Computed values

NiPt₂Ta (Pmmn); r²SCAN; formation enthalpy -0.70 eV per atom
ScAsTe (P4/nmm); PET-MAD-S 1.6 (machine-learned potential); formation enthalpy -1.11 eV per atom
GaIrSrBa (R3m); PBEsol; formation enthalpy -0.40 eV per atom
BiCuSrSe₃ (P2₁/m); BEEF-vdW (remark: doubtful: it includes the strain energy of another functional's geometry); formation enthalpy -0.87 eV per atom
Zn₂AgPd (Fm3̄m); r²SCAN; formation enthalpy -0.30 eV per atom
Sc3O (P6322); HSE06 (remark: doubtful: it includes the strain energy of another functional's geometry); formation enthalpy -1.50 eV per atom
LaPt2Ga (P63/mmc); BEEF-vdW (remark: doubtful: it includes the strain energy of another functional's geometry); formation enthalpy -0.97 eV per atom
scheelite LuPO₄; LDA (remark: doubtful: it includes the strain energy of another functional's geometry); formation enthalpy -3.34 eV per atom [experiment: LuPO4 (I41/amd): formation enthalpy = -1956 kJ/mol, or -3.378 eV/atom (powder, 298.15 K, oxide-melt solution calorimetry)]
CuCsF₃ (I4/mcm); MS2 (remark: doubtful: it includes the strain energy of another functional's geometry); formation enthalpy -1.97 eV per atom
Al₂Cu₃Ni₃ (P3m1); LDA (remark: doubtful: it includes the strain energy of another functional's geometry); formation enthalpy -0.04 eV per atom
Rh₂BaB₂ (I4/mmm); rev-vdW-DF2 (remark: doubtful: it includes the strain energy of another functional's geometry); formation enthalpy -0.47 eV per atom
Hg₄Zn₄TeSSe₆ (Pm); TM (remark: doubtful: it includes the strain energy of another functional's geometry); formation enthalpy -0.31 eV per atom
Sr₃NaSb₂H (Immm); LDA (remark: doubtful: it includes the strain energy of another functional's geometry); formation enthalpy -1.02 eV per atom
ordered WSe₀.₅Te₁.₅ (Cm), freestanding sheet, 1L; r2SCAN+SOC (remark: doubtful: it includes the strain energy of another functional's geometry); formation enthalpy -0.15 eV per atom
ordered Ta₀.₈₇₅Nb₀.₁₂₅C (R3̄m); PBEsol; formation enthalpy -0.68 eV per atom
Cs3RbTe2Cl8Br4 (P-4m2); TM (remark: doubtful: it includes the strain energy of another functional's geometry); formation enthalpy -1.40 eV per atom